First-principles data

MgIr<sub>2</sub>O<sub>4</sub> (Fd-3m); DFT (PBE); shear modulus (Hill average): 40.74 GPa; Young's modulus (Hill average): 113.3 GPa; elastic constant C11: 219.8 GPa; elastic constant C12: 150.2 GPa; elastic constant C44: 45.24 GPa
ScInAl<sub>2</sub>O<sub>6</sub> (R3); SevenNet-0 (machine-learned potential); shear modulus (Hill average): 86.34 GPa; Young's modulus (Hill average): 221.7 GPa; elastic constant C11: 340.1 GPa; elastic constant C12: 152.7 GPa; elastic constant C13: 93.59 GPa; elastic constant C33: 228.1 GPa
HfTiSSe<sub>3</sub> (P3m1); PBE+D3(BJ); shear modulus (Hill average): 28.06 GPa; Young's modulus (Hill average): 67.63 GPa; elastic constant C11: 115.8 GPa; elastic constant C12: 22.33 GPa; elastic constant C13: 12.31 GPa; elastic constant C33: 49.43 GPa
In2PAs (P-4m2); SevenNet-0 (machine-learned potential); shear modulus (Hill average): 22.10 GPa; Young's modulus (Hill average): 57.80 GPa; elastic constant C11: 85.04 GPa; elastic constant C12: 32.12 GPa; elastic constant C13: 37.57 GPa; elastic constant C33: 68.30 GPa
CsTlTiCl<sub>6</sub> (P3m1); DFT (PBE); shear modulus (Hill average): 2.87 GPa; Young's modulus (Hill average): 7.62 GPa; elastic constant C11: 22.43 GPa; elastic constant C12: 10.54 GPa; elastic constant C13: 3.66 GPa
altaite (lead telluride); DFT (LDA); shear modulus (Hill average): 31.29 GPa; Young's modulus (Hill average): 77.33 GPa; elastic constant C11: 138.5 GPa; elastic constant C12: 3.92 GPa; elastic constant C44: 17.67 GPa [measured: shear modulus = 22.6 GPa, Young's modulus = 54.1 GPa (300 K, from measured sound speeds, ultrasonic pulse-echo), C11 = 107.2 GPa (302 K, ultrasonic pulse-echo), C12 = 7.64 GPa (single crystal, 303.2 K), C44 = 13.22 GPa (single crystal, 300 K)]
Fe<sub>3</sub>AlH (Pm-3m); PET-OMat-S (machine-learned potential); shear modulus (Hill average): 76.20 GPa; Young's modulus (Hill average): 195.9 GPa; elastic constant C11: 219.5 GPa; elastic constant C12: 118.3 GPa; elastic constant C44: 100.2 GPa
W<sub>4</sub>GaTe<sub>8</sub> (F-43m); PET-MAD-S 1.6 (machine-learned potential); shear modulus (Hill average): 42.63 GPa; Young's modulus (Hill average): 107.8 GPa; elastic constant C11: 131.5 GPa; elastic constant C12: 48.79 GPa; elastic constant C44: 43.51 GPa
Ga8TeSe7 (P3m1); PET-OMat-S+D3(BJ) (machine-learned potential); shear modulus (Hill average): 17.79 GPa; Young's modulus (Hill average): 44.70 GPa; elastic constant C11: 86.14 GPa; elastic constant C12: 24.48 GPa; elastic constant C13: 10.51 GPa; elastic constant C33: 38.12 GPa
In<sub>2</sub>NS (R-3m); PET-OMat-S (machine-learned potential); shear modulus (Hill average): 42.22 GPa; Young's modulus (Hill average): 109.3 GPa; elastic constant C11: 144.2 GPa; elastic constant C12: 63.06 GPa; elastic constant C13: 56.49 GPa; elastic constant C33: 159.4 GPa
Cs<sub>2</sub>PdC<sub>2</sub> (P-3m1); PET-OMat-S+D3(BJ) (machine-learned potential); shear modulus (Hill average): 12.69 GPa; Young's modulus (Hill average): 33.47 GPa; elastic constant C11: 33.48 GPa; elastic constant C12: 18.78 GPa; elastic constant C13: 6.75 GPa; elastic constant C33: 202.1 GPa
GaAlN<sub>2</sub> (P3m1); DFT (PBE); shear modulus (Hill average): 112.0 GPa; Young's modulus (Hill average): 279.2 GPa; elastic constant C11: 348.9 GPa; elastic constant C12: 119.8 GPa; elastic constant C13: 86.45 GPa
zincblende aluminum phosphide, on the lattice of GaP; PET-OMat-S+D3(BJ) (machine-learned potential); shear modulus (Hill average): 47.50 GPa; Young's modulus (Hill average): 121.1 GPa; elastic constant C11: 131.7 GPa; elastic constant C12: 68.35 GPa; elastic constant C44: 62.35 GPa; Poisson's ratio (Hill average): 0.274
Zn5HgSTe5 (Cm); PET-OMat-S (machine-learned potential); shear modulus (Hill average): 20.12 GPa; Young's modulus (Hill average): 52.18 GPa; Poisson's ratio (Hill average): 0.297; longitudinal speed of sound in a polycrystal: 3.492 km/s; transverse speed of sound in a polycrystal: 1.877 km/s; elastic Debye temperature: 203.0 K
MnFe<sub>6</sub>Pt<sub>2</sub>Co (P4mm); PET-OMat-S (machine-learned potential); shear modulus (Hill average): 75.03 GPa; Young's modulus (Hill average): 197.3 GPa; elastic constant C11: 264.4 GPa; elastic constant C12: 120.1 GPa; elastic constant C13: 152.1 GPa; elastic constant C33: 223.7 GPa
La2AlLuO6 (Pm); SevenNet-0 (machine-learned potential); shear modulus (Hill average): 34.93 GPa; Young's modulus (Hill average): 87.80 GPa